Computed values

According to RPBE, a Sn2GeSi(11-20) slab (space group R3m) (6.5 Å thick hydrogen-passivated film) has an ionization potential of 4.55 eV.

In experiments on Mn2BaAs2 (I4/mmm), a = 4.169, c = 13.473 Å (tetragonal ThCr2Si2-type, single crystal, 293 K, single-crystal x-ray diffraction). According to GGA-PBE, Mn2BaAs2 (space group I4/mmm) (remark: not the ground state) has a lattice constant a of 3.904 Å, a lattice constant c of 13.54 Å, a density of 6.392 g/cm³, a mean distance to the nearest neighbour of 2.613 Å and a shortest distance between two atoms of 2.422 Å.

At the GGA-PBEsol level, a Zn substitutional on Ge (Zn_Ge) (site 1 of 2) in CuAg5Ge2 (space group Pmm2) (25% Zn doping) shows a density of states within about 0.4 eV of the Fermi level of 0.299 states/eV per atom.

At the PBE+D3(BJ) level, a sheet of MoWTe4 (space group Pmn2_1) (1-layer) shows a cleavage energy of 0.57 J/m².

At the GGA-PBEsol level, a w-BN(11-20) slab (t_film = 3.8 Å) shows a mean distance to the nearest neighbour of 1.458 Å, a distance between the film's outermost nuclei of 2.526 Å and a shortest distance between two atoms of 1.415 Å.

According to r2SCAN+D3(BJ), a sheet of Sn2S3Se (space group C2/m) (N = 2 layers) has an ionization potential of 6.47 eV.

According to PET-MAD-S 1.6 (machine-learned potential), Al2Ga2Sb3As (space group Fmm2) has a volume of 27.5 Å³ per atom.

At the WC level, a γ-AlLiO2(001) slab (t_film = 6.3 Å) shows an ionization potential of 6.34 eV.

According to GGA-PBEsol, CrMo3N4 (space group P-6m2) (remark: doubtful: it includes the strain energy of another functional's geometry) has a formation energy of -0.81 eV per atom.

Experiment gives Ga0.75Al0.25As (alloy, F-43m) a band gap of 1.81 eV (film, 300 K, direct, reflectivity). According to HSE06@PBE, AlGa3As4 (space group Amm2) has a theoretical widest gap near the Fermi level of 1.372 eV and a theoretical gap between filled and empty levels of 1.372 eV.

Experiment gives ZnPd (P4/mmm) a volume of 14.06 Å³/atom (diffraction). According to GGA-PBE, ZnPd (space group R-3m) has a volume of 14.8 Å³ per atom.

At the HSEsol level, an As substitutional on Te (As_Te) in rock-salt PbTe (site fraction 1/16) (remark: doubtful) shows a net spin moment of the cell of 0.000 μB and a largest spin moment on one atom of 0.000 μB.

At the GGA-PBE level, a B19 CdMg(110) slab (t_film = 4.1 Å) shows a work function of 3.61 eV.

At the TPSS level, Mo3WS3Te5 (space group P1) shows a theoretical widest gap near the Fermi level of 0.499 eV and a theoretical gap between filled and empty levels of 0.499 eV.

As measured, CuO (tenorite, C2/c) has a work function of 5.3 eV. According to GGA-PBE, a CuO(101) slab (space group P4_2/mmc) (t_film = 7.7 Å) has a work function of 5.43 eV.

At the rSCAN level, a sheet of GaTe shows an electron affinity of 3.78 eV.

Experiment gives bulk SnSe2 (CdI2 type, P-3m1) a band gap of 1.03 eV (single crystal, 77 K, indirect, forbidden transitions, phonon energy ignored, optical absorption edge). At the PBE+D3 level, a sheet of 1T-SnSe2 (space group P-3m1) (N = 3 layers) shows a theoretical band gap of 0.64 eV.

According to DFT-LDA, an As substitutional on Si (As_Si) in Co2ThSi2 (space group I4/mmm) (site fraction 1/10) (remark: doubtful: the average over energy may be far from the value at the Fermi level itself, and can even change the other way) has a spin polarisation near the Fermi level of 7.76 %.

At the r²SCAN level, a neutral P vacancy in MgCdPI (space group P3m1) (under -1% of biaxial strain in the (0001) plane (on the ordered crystal's own axes), 36-atom cell, from the pure elements) (remark: doubtful: it includes the strain energy of another functional's geometry) shows a formation energy of 2.07 eV.

At the GGA-PBEsol level, Al3Ga2InAs6 (space group P1) shows a hole mass (harmonic mean over directions) of 0.125 m_e.

At the GGA-PBEsol level, AlTi3Co4 (space group Im-3m) shows a lattice constant a of 5.817 Å.

Experimentally, bulk In (I4/mmm) has a band gap of 0 eV (a metal, no gap). At the r2SCAN+D3(BJ) level, the (001) surface of In (space group I4/mmm) (6.7 Å film) shows a theoretical band gap of 0.00 eV.

At the DFT-LDA level, thiospinel Co2CuS4 shows a formation energy of -0.65 eV per atom.

At the EAM (force field) level, Co4Pd3 (space group C2/m) shows a bulk modulus of 186 GPa.